Simulation summary

Calculations on PtS in P42/m with PBEsol yield a calculated min. direct gap of 0.299 eV. In the lab, PtS (tetragonal, B17, P42/mmc) shows an optical gap of 0.8 eV (polycrystal).
With rSCAN, we obtain for NaScF4 in P-6 (+2% biaxial strain in the (11-20) plane, other dimensions held) a calculated min. direct gap of 6.461 eV.
With PBEsol, we obtain for potassium fluoride in Fm-3m (uniaxial strain ∥ [111]: +1%) a calculated min. direct gap of 6.104 eV. In the lab, unstrained KF (Fm-3m) shows a band gap of 10.5 eV.
With AM05, we obtain for AlGa2N3 in P3m1 a calculated min. direct gap of 2.205 eV. In experiments on AlGa2N3 (alloy, P63mc), the band gap is 4.09 eV (film, photoluminescence peak).